According to DFT (r2SCAN), TaSiO₄ (#2) has a volume per atom of 13 Å³ per atom.

At the DFT (r2SCAN) level, Rb₂AgO(NO₃) (#25) shows a formation energy per atom of -0.9 eV/atom.

According to r2SCAN+rVV10, YBiSnO₆ (#150) has a magnetic moment of 0.0 Bohr magnetons per atom.

At the DFT (r2SCAN) level, the (011) Pd₂CoSi surface (#62) shows a surface energy σ of 1.6 J/m².

According to DFT (r2SCAN), CrPdAl₃ (#156) has a formation energy per atom of -0.4 eV/atom.

According to DFT (r2SCAN), Nb₄P₃ (#220) has a mass density of 7.03 g/cm³, a formation energy with respect to competing phases of 132 meV per atom, a cohesive energy of 6.03 eV/atom and a density of states at the Fermi level of 0.45 per eV per atom.

At the r2SCAN+rVV10 level, Ni3GeS5 (Pbca) (remark: the magnetic order is undecided) shows a maximum on-site magnetic moment of 1.00 μ_B, a magnetization of 0.16 T, an abs((N_↑ − N_↓)/(N_↑ + N_↓)) at E_F of 93 % and an energy of the lowest non-ferromagnetic order relative to the ferromagnetic state of 1 meV per magnetic atom.

At the DFT (r2SCAN) level, In₄WO₅ (#4) shows a magnetic moment of 0.0 Bohr magnetons per atom.

According to DFT (r2SCAN), Sr2TaWO6 (I4/m) has a theoretical bandgap of 0.0 eV.

According to DFT (r2SCAN), ScMnSi2 (Pmmn) has a theoretical bandgap of 0.0 eV.

At the r2SCAN+rVV10 level, GeSbSe (#164) shows a volume per atom of 28 Å³ per atom.

According to r2SCAN+rVV10, GaSnTaO6 (P2/c) has a theoretical bandgap of 2.1 eV.

According to r2SCAN+rVV10, V₂MoSe₆ (#164) has a volume per atom of 21 Å³ per atom.

According to DFT (r2SCAN), MgFe₇V₄O₁₆ (#10) has a B_0 of 196 GPa.

According to DFT (r2SCAN), Ca₂CuSnGeAs (#186) has a magnetic moment of 0.0 Bohr magnetons per atom.

According to DFT (r2SCAN), CdBeO2 (Pna21) has a formation energy per atom of -2.0 eV/atom.

At the r2SCAN+rVV10 level, Te₂S₆ (#14) shows a formation energy per atom of 0.1 eV/atom.

At the r2SCAN+rVV10 level, MoAgAsS (#186) shows a mass density of 6.94 g/cm³, a formation energy with respect to competing phases of 78 meV per atom and a cohesive energy of 4.23 eV/atom.

At the hybrid DFT (HSE06) level, bismuth indate (#2) shows a theoretical direct gap E_g^dir of 3.71 eV.

According to derived from DFT (r2SCAN), Ba₂V₃(PF₆)F₁₈ (#148) (start: r²SCAN) has a r2SCAN mean-field band gap underlying one-shot GW of 3.50 eV.

At the r2SCAN, harmonic level, magnesium aluminium oxide (#121) shows a frequency of the lowest-lying optic mode at the Brillouin-zone centre (r²SCAN, imaginary taken as negative) of 281 cm⁻¹, a highest zone-centre mode frequency from r²SCAN, neglecting LO–TO splitting of 721 cm⁻¹, a lowest wavenumber of the cell-doubling phonons calculated with r2SCAN (negative if imaginary) of 110 cm⁻¹, a r2SCAN imaginary soft-mode frequency (most negative value, 0 if none) of 0 cm⁻¹, a phonon cutoff frequency from r2SCAN of 895 cm⁻¹ and an average phonon frequency (r2SCAN) of 474 cm⁻¹. In the lab, MgAl2O4 (cubic spinel, Fd-3m) shows a highest zone-centre phonon of 782 cm⁻¹ (single crystal, Raman spectroscopy).

According to r2SCAN+rVV10, FeSc₂TaS₆ (#157) has a formation energy per atom of -1.5 eV/atom.

At the DFT (r2SCAN) level, Pt₂IrO₆ (#136) shows a formation energy per atom of -0.7 eV/atom.

At the DFT (r2SCAN) level, TaFe₃ (#122) shows a magnetic anisotropy field μ₀H_K calculated self-consistently with r²SCAN of 0.3 T, a dimensionless magnetic hardness calculated self-consistently with r²SCAN of 0.33, an upper bound on (BH)_max from self-consistent r2SCAN of 298 kJ/m³ and a r²SCAN-calculated μ_0M_s of 1.47 T.

According to HSE06 with spin-orbit coupling, Cu₂GeTeSe₂ (#44) has a ΔE_g (smallest vertical gap minus band gap, HSE06 with SOC) of 0.10 eV and a HSE06 band gap reduction due to spin-orbit coupling of 0.06 eV.

According to DFT (r2SCAN), TcAs4 (Cc) has a magnetic moment of 0.0 Bohr magnetons per atom.

At the r2SCAN+DMFT at 600 K level, SrCoN (Pbcm) (double counting: following, bands: r2scan, kelvin: 600) shows a spectral weight on magnetic ions normalised to the total at the poorer edge of the DMFT energy gap, assigned 0 if there is no gap or a broad band sets it of 0.00 %.

At the DFT (r2SCAN) level, Ag₃B₇O₁₃Br (#219) shows a maximum on-site magnetic moment of 0.49 μ_B, a magnetization of 0.00 T and an energy of the lowest non-ferromagnetic order relative to the ferromagnetic state of -22 meV per magnetic atom.

At the DFT (r2SCAN) level, the (11-20) MnIrGa surface (#194) shows a work function of 4.7 eV.

At the DFT (r2SCAN) level, Mn₄Ni (#87) shows a magnetic moment of 0.0 Bohr magnetons per atom.

According to r2SCAN+U, the (001) surface of AgNiFe9F30 (P-1) (remark: may be polar) has a surface energy σ of 0.6 J/m².

At the DFT (r2SCAN) level, MgAlVO₄ (#63) shows a B_0 of 181 GPa.